DFT results

crystal & space group & case & method & remark & result & experimental value \\
\hline
GaAlCuS$_{3}$Br & Cm, No. 8 & - & PBEsol & doubtful & total (electronic + ionic) dielectric constant 8 & - \\
trigonal K₂PbSnSb₂ & No. 156 & - & HSE12s & - & computed band gap 0.5 eV & - \\
ordered Zn$_{0.5}$Cd$_{0.5}$N$_{2}$F$_{2}$ & C2/m, No. 12 & - & r²SCAN+D3(BJ) & - & average electron effective mass 0.81 m_e & - \\
ordered Cs$_{0.25}$Rb$_{0.75}$Sr$_{0.5}$Ca$_{0.5}$As & Fmm2, No. 42 & external pressure of 1.5 GPa & r²SCAN & - & total (electronic + ionic) dielectric constant 11 & - \\
Al$_{5}$CoY & P4/mmm, No. 123 & - & PBEsol & without LO-TO splitting & highest Γ-point phonon frequency 388 cm-1 & - \\
CuIrScMg & F-43m, No. 216 & - & r²SCAN+SOC & - & DOS within ~0.2 eV of E$_{F}$ 0.470 states/eV per atom & - \\
Mg$_{3}$BeTe$_{4}$ & Cm, No. 8 & -0.5% [010] uniaxial strain & SCAN+rVV10 & - & volume 30 Å³/atom & - \\
PdCoSi$_{2}$ & Pmc2$_{1}$, No. 26 & with the lattice vectors of IrPdSi$_{2}$ & optB86b-vdW & - & DOS within ~0.2 eV of E$_{F}$ 0.320 states/eV per atom & - \\
Hg4MgS4Se & R3m & - & HISS & - & computed smallest direct gap 1.166 eV; harmonic average of the effective mass of holes over crystal directions 0.266 m_e & - \\
beta-erbium dihydride & - & (110)-plane biaxial strain: -1% & LDA+U & - & volume 11 Å³/atom & unstrained ErH2 (Fm-3m): volume = 11.20 Å³/atom (diffraction) \\
YLaCd$_{4}$ & F-43m, No. 216 & with the lattice vectors of Mg$_{4}$LaY & PBEsol & without LO-TO splitting & highest Γ-point phonon frequency 150 cm-1 & - \\
lanthanum monogermanide (LaGe) & Pnma, No. 62 & with the lattice vectors of ZrGe & HISS & - & DOS within ~0.2 eV of E$_{F}$ 0.562 states/eV per atom & - \\
GaCsBr$_{3}$ & C2/m, No. 12 & - & PBEsol & - & ΔE$_{f}$ -1.4 eV/atom & - \\
Al$_{3}$Ni$_{2}$CoZr$_{3}$ & P-62m, No. 189 & - & PBEsol & - & ΔE$_{f}$ -0.6 eV/atom & - \\
YAuIn5 & P4/mmm & - & HSE06 & - & DOS within ~0.2 eV of E$_{F}$ 0.343 states/eV per atom & - \\
ordered Cs$_{0.5}$K$_{0.5}$Br$_{0.5}$I$_{0.5}$ & R3m, No. 160 & uniaxial [0001] strain of +2%, laterally clamped & PBEsol & - & lowest optical-branch frequency at the BZ center (negative for an imaginary mode) 50.36 cm-1; mean clamped-ion dielectric constant 2.784; directionally averaged long-wavelength refractive index 1.668; linear birefringence (e-ray index minus o-ray index) 0.009 & - \\